Calculated properties

When ordered Ga₀.₅In₀.₅N in Cm, No. 8 is calculated with PBE+D4, the computed bandgap energy is 0.6 eV. Measurements on Ga0.5In0.5N (alloy, wurtzite, P63mc) find a band gap of 1.75 eV (film, 295 K, optical absorption). When In2SeS in P-3m1 is calculated with HSE06@PBE, the computed bandgap energy is 1.3 eV. When CuBiS₂ in R-3m, No. 166 is calculated with DFT-r2SCAN, the computed bandgap energy is 0.5 eV. As measured, CuBiS2 (Pnma) has a band gap of 1.65 eV (approximate value). When LaAgPbSb in P4/nmm, No. 129 (+3% isotropic strain within the (110) plane) is calculated with DFT-PBE, the computed bandgap energy is 0.0 eV.